Crystal & Space group & Case & experimental value & Method & Result \\
\hline
cubic perovskite O3PbTi & - & starting from the Pm-3m structure & O3PbTi (P4mm): Debye temperature 337 K (polycrystal, calorimetric, specific heat) & DFT-PBEsol & elastic Debye temperature θD 497.5 K \\
AgAuBiPd & R-3m & at p = 20 GPa & - & DFT-PBEsol & V/N 16.6 Å³ per atom \\
Al4PAsSb2 & Cm & +2% biaxial strain in the (100) plane & - & MACE-MPA-0+D3(BJ) (machine-learned potential) & V/N 25.3 Å³ per atom \\
B20 MnSi & P213 & -1.5% biaxial strain in the (001) plane & - & PET-OMat-S (machine-learned potential) & E(ε) − E(0) 5.927 meV/atom; mean in-plane stress (negative in compression) -5.642 GPa \\